Calculated properties

We ran LDA on NiCa4 (space group Pm-3m) and found that its calculated electronic band gap is 0.00 eV. We ran r2SCAN+D3(BJ) on GaS (space group R-3m) and found that its lattice parameter along the a axis is 3.587 angstrom, its length of lattice vector c is 23.24 angstrom, its ρ is 3.916 g/cm3, its average nearest-neighbor distance is 2.329 angstrom and its mean interatomic distance between sulfur and its 3 nearest neighbouring atoms is 2.329 angstrom. Measurements on it find a = 3.605, c = 23.45 Å (3-layer polytype, powder X-ray diffraction). Measurements on GaS (hexagonal (lamellar), P63/mmc) find a density of 3.86 g/cm³. When Hf2AgGa (space group Fm-3m) is calculated with AM05 (remark: without LO-TO splitting), the highest Γ-point phonon frequency is 171 1/cm. When CdAlInGeSbAs3 (space group P1) is calculated with r2SCAN, the average electron effective mass is 0.04 mₑ. When gamma-Ge3N4 (space group Fd-3m) is calculated with PET-OMat-S (machine-learned potential), the mean atomic volume is 10.2 Å3/atom. We ran SevenNet-0 (machine-learned potential) on AuAg2SF2 (space group C2/c) (remark: doubtful: it relaxed to a cell whose proportions differ from the given one's by over 8%) and found that its ΔE_f is -0.60 eV per atom. We ran PBEsol on Rh2AgCu3 (space group P4/mmm) and found that its mean atomic volume is 13.0 Å3/atom. When TiSe3 (space group P21/m) (+1.2% shear, axes [010] and [100]) is calculated with r2SCAN+D3(BJ) (remark: doubtful: the gap is so narrow that the bands may be crossed or inverted), the calculated electronic band gap is 0.14 eV. When Ta2Hf2C3 (space group I4/mmm) is calculated with r2SCAN, the phonon contribution to the basal-plane electrical resistivity at 300 K is 61.52 μΩ-cm, the c-axis electron-phonon resistivity at 300 K is 46.24 μΩ-cm, the e-ph coupling constant is 0.934 and the 300 K electron mean free path is 2.955 nm. We ran PBEsol on BeZn2SeTeS (space group Cm) and found that its mean atomic volume is 21.1 Å3/atom. We ran PBEsol on Ga2MgSiN4 (space group I-42m) and found that its bulk modulus B_0 is 187 GPa. We ran PET-OMAD-S (machine-learned potential) on Y2S2Te (space group Immm) and found that its mean κ_lat (T = 300 K) is 2.926 W/m-K and its Tr(κ_L)/3 at 300 K with zero isotopic mass variance is 2.943 W/m-K. When MgO2 (space group Cmcm) is calculated with HSEsol, the calculated electronic band gap is 3.82 eV. Experimentally, MgO2 (Pa-3) has an optical gap of 4.41 eV (nanostructure, UV-Vis absorption). When Pd2Re (space group Cmcm) is calculated with r2SCAN, the mean atomic volume is 14.6 Å3/atom. When Pd2V (space group Immm) (-1.6% uniaxial deformation along [001]) is calculated with MEAM (force field), the mean atomic volume is 14.4 Å3/atom. Experimentally, unstrained Pd2V (Immm) has a volume of 14.18 Å³/atom (diffraction). When Nb3HfO6 (space group R-3) is calculated with PBEsol, the harmonic mean of the directional hole effective masses is 2.611 mₑ, the polycrystalline shear modulus in the Voigt-Reuss-Hill approximation is 66.72 GPa, the E_Hill is 173.8 GPa, the second-order elastic constant C11 is 234.2 GPa and the second-order elastic constant C12 is 108.2 GPa. We ran PET-MAD-S 1.6 (machine-learned potential) on PdRuTi4 (space group P4/mmm) (biaxially strained by -1% in the (001) plane) and found that its strain energy E_s is 1.458 meV atom⁻¹ and its mean in-plane stress (negative in compression) is -1.423 GPa. We ran r2SCAN on BaSrLuAsO6 (space group F-43m) (remark: doubtful) and found that its harmonic mean of the directional hole effective masses is 1.631 mₑ. We ran PBEsol on MgAl2Se4 (space group I-42m) and found that its ΔE_f is -0.93 eV per atom. When Cu3Ba (space group R-3m) is calculated with HSE06, the DOS near E_F (about ±0.2 eV) is 0.327 states/eV per atom. When La10PN (space group P2/m) is calculated with PET-OMAD-S (machine-learned potential), the mean atomic volume is 31.8 Å3/atom. We ran MACE-MPA-0 (machine-learned potential) on CdMgGe4 (space group P2/m) and found that its mean atomic volume is 22.0 Å3/atom. We ran PBEsol on SnZrGe2O8 (space group Imm2) and found that its mean atomic volume is 11.0 Å3/atom. We ran r2SCAN on ZrAgKF6 (space group P312) (at 5 gigapascals) and found that its ΔV/V_0 is -15.19 %. We ran r2SCAN+D3(BJ) on VHfBr6 (space group P-31m) and found that its average electron effective mass is 1.10 mₑ. When InAu2PdSb (space group P3m1) is calculated with MS-PBEl, the DOS near E_F (about ±0.2 eV) is 0.346 states/eV per atom. When LuLiTe2 (space group R-3m) is calculated with LDA, the ΔE_f is -1.25 eV per atom. We ran MACE-MPA-0 (machine-learned potential) on Ag2TeI4 (space group I4/m) (+1.6% (100) biaxial strain, out-of-plane dimension fixed) and found that its strain energy E_s is 1.164 meV atom⁻¹ and its mean in-plane stress (negative in compression) is 0.271 GPa. We ran PBEsol on BaGeAs2O8 (space group C2/m) (-1% biaxial strain in the (001) plane) and found that its lowest zone-center optical phonon frequency (negative if imaginary) is 57.91 1/cm. When Ni6Ge2Si (space group P-6) is calculated with LDA, the DOS near E_F (about ±0.2 eV) is 0.344 states/eV per atom. We ran mBEEF on CaAl2Si2-type Cd2BaAs2 (space group P-3m1) (at 2 gigapascals) and found that its mean atomic volume is 26.8 Å3/atom. When MgI2 (space group I-42d) is calculated with HSE06, the calculated electronic band gap is 4.65 eV.